CoIrSb2Te2 in P21 was studied in HSE06, where its density equals 9.863 g/cm³, its mean distance to the nearest neighbour equals 2.585 Å, its lattice constant a equals 6.314 Å, its lattice constant b equals 6.324 Å, its lattice constant c equals 6.323 Å and its β of the conventional cell equals 90.27 °. Within HSE06, BeMgSe2 in P-4m2 is found to have a theoretical band gap of 3.73 eV. Cu2In2STe3 in C2 was studied in SCAN (remark: doubtful: it includes the strain energy of another functional's geometry), where its formation energy equals -0.37 eV/atom. Within HSE06, Al3LuPt2 in P6/mmm is found to have a volume of 17.1 Å³/atom. As2STe2 in R-3m was studied in rVV10, where its shear modulus (Hill average) equals 22.93 GPa, its Young's modulus (Hill average) equals 57.37 GPa, its elastic constant C11 equals 97.78 GPa, its elastic constant C12 equals 22.63 GPa and its elastic constant C13 equals 22.10 GPa. CNaOP in R-3 was studied in PBEsol, where its elastic Debye temperature equals 299.8 K. Within HSE06, Ag4TeSe in P21 (remark: doubtful: it includes the strain energy of another functional's geometry) is found to have an energy of mixing from Ag2Te and Ag2Se in the P212121 structure of 2.896 meV/atom. Cd2Se3Zn in P3m1 was studied in HSE06, where its volume equals 27.0 Å³/atom. Within TM, BiCoK3MgO6 in C2 is found to have a magnetic moment of 0.25 μB/atom. In experiments on Al2Ti (Cmmm), the volume is 16.09 Å³/atom (diffraction). Within r2SCAN, ZrGa2-type Al2Ti is found to have a volume of 15.7 Å³/atom. Within rigid-ion Morse (force field), GeSiO4 in Cmmm is found to have a volume of 8.9 Å³/atom. FLaO3Se in P-1 (-4.5% uniaxial strain along [001], other dimensions held) was studied in HSE06, where its theoretical band gap equals 5.71 eV.